Calculated properties

We ran r²SCAN on BaLa2CoO5 (space group #127) and found that its volume is 15.0 Å³/atom.

When AgCuHgSiSe4 (space group Pc) is calculated with r²SCAN+rVV10, the volume is 23.7 Å³/atom.

We ran HSE06 on Sr7Hf(BO3)6 (space group #148) and found that its volume is 13.5 Å³/atom.

We ran r²SCAN on PuMgRhIn3 (space group #51) and found that its volume is 22.1 Å³/atom.

When Nb3Rh7 (space group C2/m) is calculated with r²SCAN+rVV10, the volume is 14.7 Å³/atom.

We ran r²SCAN+rVV10 on ZnMnS2 (space group P3m1) and found that its volume is 20.3 Å³/atom.

We ran r²SCAN on NiIrSi (space group #62) and found that its volume is 12.1 Å³/atom.

We ran r²SCAN on Na2In2SiS6 (space group #9) and found that its volume is 25.3 Å³/atom. Experimentally, Na2In2SiS6 (Cc) has a volume of 24.43 Å³/atom (293 K, diffraction).

We ran r²SCAN on Sr12Co10O27 (space group #1) and found that its volume is 13.1 Å³/atom.

When Ca3Pt2Cu (space group #62) is calculated with r²SCAN, the volume is 22.9 Å³/atom.

When cesium triiodide (CsI3) (space group #62) is calculated with r²SCAN+rVV10, the volume is 46.4 Å³/atom. In the lab, it shows a volume of 47.45 Å³/atom (diffraction).

We ran r²SCAN on Sr3LaO4 (space group #12) and found that its volume is 17.1 Å³/atom.

We ran r²SCAN on ScTe (space group P63/mmc) and found that its volume is 25.4 Å³/atom. Experimentally, it has a volume of 24.71 Å³/atom (293 K, diffraction).

When ordered VSe1.5S0.5 (space group #187) is calculated with r²SCAN+rVV10, the volume is 19.8 Å³/atom.

We ran r²SCANh on AgMg2InTe4 (space group #121) and found that its volume is 33.8 Å³/atom.

We ran r²SCAN+rVV10 on Ga2BiP (space group P-4m2) and found that its volume is 25.3 Å³/atom.